First-principles data

Compound	Symmetry	System	Method	Magnetic moment per atom [Bohr magnetons per atom]	measured
TiCrN₂	#123	+2.4% biaxial strain in (110), no Poisson relaxation	PBEsol	0.63	-
CrSBr	#59	-	PBE	1.00	saturation moment per atom 0.9167 μB (orthorhombic layered van der Waals, single crystal, in a saturating field, magnetization)
Sr2RhO4	I4/mmm	-	PBE	0.16	-
V₂In₃MnO₉	#40	-	r²SCAN	0.00	-
TiCrCo₄	#216	under biaxial strain of -2.25% in the (001) plane	PW91	1.23	-
Gd₃AlC	#221	under biaxial strain of +0.5% in the (001) plane	PBE	4.25	-
Cs₂NaCrF₆	#225	-	LAK	0.30	-
KErH₂	#164	-	PW91	0.75	-